InCo₃AuNi (No. 187) by WC (remark: doubtful: it includes the strain energy of another functional's geometry) => enthalpy of formation 0.29 eV/atom
Al₂Pt₂La (No. 129) by LDA => electronic DOS in a window of about ±0.2 eV centered on the Fermi energy 0.778 states/eV per atom
Cd₂PbSSe₂ (No. 8) by TASK => me* 0.48 m_0
WSe2 (P-6m2), at 2 GPa by DD-r2SCANH => calculated electronic band gap 1.76 eV; vs expt.: WSe2 (P-6m2): optical gap 1.66 eV (film, 1 layer, 300 K, micro-photoluminescence)
GaCeO₃ (No. 167) by PBEsol => total magnetic moment per atom 0.20 Bohr magnetons per atom
Zn2In2GaGe (P1), +0.8% biaxial strain in the (001) plane by r²SCAN => a-axis lattice constant 4.095 Å, b-axis length 5.318 Å, c lattice constant 6.273 Å, density 6.920 g/cc, average nearest-neighbor distance 2.691 Å, shortest Ga nearest-neighbour distance 2.674 Å
NaC (Fm-3m) by LDA => electronic DOS in a window of about ±0.2 eV centered on the Fermi energy 1.026 states/eV per atom, average Fermi velocity 3.691 10⁵ m/s, energy relative to the I41/acd phase 2233 meV atom⁻¹
Na₂FeC₅N₆H₄O₃ (No. 58) by PET-MAD-S 1.6 (machine-learned potential) => volume 13.2 Å³ per atom; vs expt.: volume 13.72 Å³/atom (293 K, diffraction)
Ag2HgSnS3Se (Cm) by SevenNet-0 (machine-learned potential) => volume 26.4 Å³ per atom
CoPt7Si2 (I4/mmm) by MACE-MPA-0 (machine-learned potential) (remark: without LO-TO splitting) => highest phonon wavenumber at q = 0 (without LO–TO splitting) 376 cm⁻¹
Ru₂₁B₆Sn₂ (No. 225) by MACE-MPA-0 (machine-learned potential) => longitudinal acoustic velocity (polycrystalline average) 6.329 km s⁻¹, aggregate shear-wave velocity VS 3.160 km s⁻¹, Debye temperature from elastic constants 452.3 K
Nb3SnO6 (P6322) by BEEF-vdW => enthalpy of formation -2.20 eV/atom